Computed values

With r2SCAN+rVV10, we obtain for an ultrathin sheet of β-indium(II) selenide (1 monolayer) an IP of 6.27 eV.

Calculations on β-plumbic oxide (110) [P42/mnm, tetragonal] (film 7.1 angstroms in thickness) with mTASK yield an IP of 7.83 eV.

With r2SCAN+rVV10, we obtain for CaTiN2 (100) [Pmmn, orthorhombic] (film 3.6 angstroms in thickness) an IP of 3.56 eV.

Calculations on an ultrathin sheet of tellurium(VI) oxide [C2/m, monoclinic] (1 monolayer) with TASK yield an IP of 9.75 eV.

Calculations on an ultrathin sheet of cadmium dichloride [R-3m, rhombohedral] (N = 2 layers) with r2SCAN+D3(BJ) yield an IP of 8.35 eV.

Calculations on the (100) surface of CdHg4STe4 [Imm2] (4.5 Å film) with GAM yield an IP of 5.12 eV.

Calculations on the (110) surface of CsK2Sb [Fm-3m] (9.1 Å film) with SCAN+rVV10 yield an IP of 2.73 eV. Experiment gives CsK2Sb (Fm-3m) an ionisation energy of 2.1 eV (film).

Calculations on an ultrathin sheet of Te2As2Se [R-3m, rhombohedral] (1 monolayer) with HSE03 yield an IP of 5.06 eV.